{"formula": "ordered MgS0.5Te0.5", "sg": "R3m, #160", "case": "(11-20) surface, film 8.5 angstroms in thickness", "xc": "mTASK", "electron affinity χ [eV]": 1.20}
{"formula": "Sc6Ru5Co", "sg": "Immm, #71", "case": "(001) surface, film 20.0 angstroms in thickness", "xc": "HISS", "WF [eV]": 4.13}
{"formula": "Hf2As", "sg": "P-62m, #189", "case": "(10-10) surface, film 6.2 angstroms in thickness", "xc": "HSE12", "WF [eV]": 3.73}
{"formula": "Co4PtAl5", "sg": "P4/mmm, #123", "xc": "PBEsol", "unit cell dimension a [Å]": 2.803, "length of lattice vector c [Å]": 15.11, "density [g/cm³]": 7.916, "average nearest-neighbor distance ⟨dNN⟩ [Å]": 2.471, "shortest nearest-neighbor distance [Å]": 2.440}
{"formula": "half-Heusler UNiSn", "xc": "r2SCAN", "average DOS within approximately ±0.4 eV of the Fermi level [states/eV per atom]": 1.481, "near-EF spin polarization [%]": 90.32, "largest on-site spin moment [μB]": 1.929}
{"formula": "zirconium disulfide", "sg": "P63mc, #186", "case": "Cl_S defect (site 1 of 2), substituted fraction x = 1/16", "xc": "r²SCAN+D3(BJ)", "ΔE_sub [eV]": -0.19}
{"formula": "cubic niobium carbide", "case": "In_Nb defect, substituted fraction x = 1/16", "xc": "TM", "average DOS within approximately ±0.4 eV of the Fermi level [states/eV per atom]": 0.368}
{"formula": "bcc strontium", "case": "(111) surface, film 13.5 angstroms in thickness", "xc": "r²SCAN+rVV10", "remark": "doubtful: it includes the strain energy of another functional's geometry", "γ_surf [J/m^2]": 0.51}
{"formula": "CoAsTe", "sg": "P213, #198", "xc": "GW (G0W0@r²SCAN)", "theoretical minimum direct energy gap [eV]": 1.206}
{"formula": "Ba5Mg4Ga", "sg": "P4/mmm", "xc": "PBEsol", "remark": "doubtful", "average DOS within approximately ±0.2 eV of the Fermi level [states/eV per atom]": 0.789}
{"formula": "Sc3FeGa3Sn2", "sg": "P-62m, #189", "xc": "r²SCAN+rVV10", "enthalpy of formation [eV per atom]": -0.51}
{"formula": "Pd3Te", "sg": "I-4, #82", "xc": "HSE06", "average DOS within approximately ±0.4 eV of the Fermi level [states/eV per atom]": 0.289}
{"formula": "gamma-CuMoO4", "sg": "P-1", "case": "In substituting for Cu (site 2 of 3), 1 in 6", "xc": "mBEEF", "remark": "doubtful: it includes the strain energy of another functional's geometry", "ΔE_sub [eV]": -1.75}
{"formula": "Sr2MgRh4As3", "sg": "C222, #21", "case": "Ga_As defect (4-fold site), substituted fraction x = 1/9", "xc": "HSE06", "ΔE_sub [eV]": 0.48}
{"formula": "Mn2CoGa", "sg": "F-43m", "case": "Li substituting for Ga, 1 in 8", "xc": "r2SCAN", "unit cell dimension a [Å]": 5.872, "mean distance between the dopant and its 8 nearest neighbours [Å]": 2.502, "change in average atomic volume [%]": -1.048}
{"formula": "ZnV2O6", "sg": "Amm2", "case": "(110) surface, 3.7 Å film", "xc": "PBEsol", "γ_surf [J/m^2]": 0.31}
{"formula": "IrPTe", "sg": "Pmn21", "case": "(010) surface, 9.8 Å film", "xc": "sX-LDA", "remark": "doubtful", "WF [eV]": 5.09}
{"formula": "MgInGaTe4", "sg": "I-4", "case": "neutral In-on-Ga antisite, 35-atom cell, from the pure elements", "xc": "PET-MAD-S 1.6+D3(BJ) (machine-learned potential)", "defect formation enthalpy ΔHf [eV]": -0.08}
{"formula": "Mg2Pd6B", "sg": "Fm-3m, #225", "xc": "HSE06", "average DOS within approximately ±0.4 eV of the Fermi level [states/eV per atom]": 0.186}
{"formula": "MgNi", "sg": "P63/mmc, #194", "case": "(10-10) surface, film 4.3 angstroms in thickness", "xc": "r²SCAN+rVV10", "theoretical energy band gap [eV]": 0.00}
{"formula": "RuFeSi", "sg": "Cmcm, #63", "case": "(100) surface, film 3.8 angstroms in thickness", "xc": "PBEsol", "WF [eV]": 5.11}
{"formula": "lead hafnate", "sg": "P21/m, #11", "case": "(010) surface, film 5.1 angstroms in thickness", "xc": "HSE06", "theoretical minimum direct energy gap [eV]": 4.412, "experiment": "bulk PbHfO3 (perovskite, Pbam): band gap = 3.4 eV (optical measurement)"}
{"formula": "Ni3AuSn6", "sg": "R-3m, #166", "case": "(11-20) surface, film 8.5 angstroms in thickness", "xc": "PBEsol", "average DOS within approximately ±0.2 eV of the Fermi level [states/eV per atom]": 0.475}
{"formula": "SnGe4Si", "sg": "Pm, #6", "case": "neutral Si_Sn defect (next to 4 Ge), 24 atoms/cell", "xc": "r²SCAN+rVV10", "average DOS within approximately ±0.4 eV of the Fermi level [states/eV per atom]": 0.041}
{"formula": "ordered Mg0.25Zn0.75Te", "sg": "Amm2, #38", "case": "Cd_Zn defect (site 1 of 2), with 16.7% cadmium", "xc": "r²SCAN+D4", "theoretical widest band gap in the vicinity of the Fermi level [eV]": 1.633, "theoretical energy gap between occupied and unoccupied states [eV]": 1.633, "experiment": "undoped Mg0.25Zn0.75Te (alloy, F-43m): band gap = 2.4 eV (UV-vis-NIR transmittance)"}
{"formula": "KCNSe", "sg": "P21/c, #14", "case": "(010) surface, film 11.2 angstroms in thickness", "xc": "BEEF-vdW", "remark": "doubtful: it includes the strain energy of another functional's geometry", "γ_surf [J/m^2]": 0.17}
{"formula": "MgLaPd2", "sg": "R-3m, #166", "xc": "HSE06", "remark": "doubtful: it includes the strain energy of another functional's geometry", "enthalpy of formation [eV per atom]": -0.90}
{"formula": "RhPd2Cu5", "sg": "I4/mmm, #139", "case": "(100) surface, film 7.6 angstroms in thickness", "xc": "LDA", "remark": "doubtful", "average DOS within approximately ±0.2 eV of the Fermi level [states/eV per atom]": 0.917}
{"formula": "HfTaS2Se2", "sg": "Cm, #8", "xc": "optB88-vdW", "theoretical energy band gap [eV]": 0.00}
{"formula": "AlHfNbO6", "sg": "P42nm", "case": "N substituting for O (site 1 of 3), 8.33% N", "xc": "PBEsol", "theoretical energy gap between occupied and unoccupied states [eV]": 0.631}
{"formula": "SrPb4Se5", "sg": "Immm, #71", "xc": "PBEsol", "theoretical minimum direct energy gap [eV]": 0.805}
{"formula": "IrIn2", "sg": "Fm-3m, #225", "case": "(110) surface, film 8.9 angstroms in thickness", "xc": "PBEsol", "WF [eV]": 4.38}